compound & space group & case & measured & functional & remark & calculated direct band gap [eV] \\
\hline
ZnCdTe$_2$ & R3m & - & - & r2SCAN & - & 1.307 \\
GaBP2 & P-4m2 & - & - & GW (G0W0 from PBE) & - & 1.504 \\
zinc-blende GaAs & F-43m & +1.5% biaxial strain in the (111) plane & unstrained GaAs (F-43m): band gap = 1.4 eV (300 K) & HSE06@PBE & - & 0.730 \\
hexagonal LiO & P6$_3$/mmc & (11$\bar{2}$0) in-plane biaxial strain of -1.5% & unstrained LiO (P63/mmc): optical gap = 3.0 eV (powder, 295 K, UV/Vis diffuse reflectance) & AM05 & - & 2.197 \\
LiNO3 & R-3c & - & - & PBE & - & 3.459 \\
NaNO$_2$ & Imm2 & (010) in-plane biaxial strain of -0.5% & unstrained NaNO2 (Imm2): optical gap = 3.14 eV (293 K) & HSE06@PBE & - & 4.525 \\
KSnAs & P63mc & - & - & GW (G0W0 from PBE) & doubtful: the step to a band edge, which was taken from another method's bands, may not hold here & 0.835 \\
ZnMgO$_2$ & P4/mmm & (110) in-plane biaxial strain of +1.6% & ZnMgO2 (alloy, P63mc): band gap = 4.5 eV (film) & GW (G0W0 from PBE) & - & 4.335 \\
YNaSe$_2$ & R$\bar{3}$m & (0001) in-plane biaxial strain of -1.6% & - & PBE & - & 2.594 \\
beta-Mg$_2$Si & - & -1.5% uniaxial strain parallel to [001] & unstrained Mg2Si (Fm-3m): smallest direct gap = 2.17 eV & HSE03 & doubtful: the step to a band edge, which was taken from another method's bands, may not hold here & 2.431 \\
AlIn$_2$N$_3$ & Imm2 & - & - & HSE06@PBE & - & 1.560 \\
t-ZrO$_2$ & - & - & ZrO2 (tetragonal, P42/nmc): smallest direct gap = 5.87 eV (film, nanostructure, 5 nm layers in Al2O3 nanolaminate, Al2O3 absorption subtracted, optical transmission and reflection) & HSEsol & - & 5.774 \\
wurtzite BN & - & (11$\bar{2}$0) in-plane biaxial strain of +0.8% & BN (hexagonal (layered), P63/mmc): smallest direct gap = 6.42 eV (film, 300 K, photocurrent excitation spectroscopy) & GW (G0W0 from PBEsol) & - & 10.18 \\
cubic CdF$_2$ & - & - & smallest direct gap = 8.7 eV & HSE06 & - & 5.788 \\
KBr & Fm$\bar{3}$m & cell parameters taken from KCl & unstrained KBr (rock salt, Fm-3m): band gap = 7.4 eV (mostly low-temperature values) & PBE0@PBE & - & 6.884 \\
C & Fd$\bar{3}$m & - & smallest direct gap = 7.4 eV (diamond, 300 K) & r2SCAN & - & 5.874 \\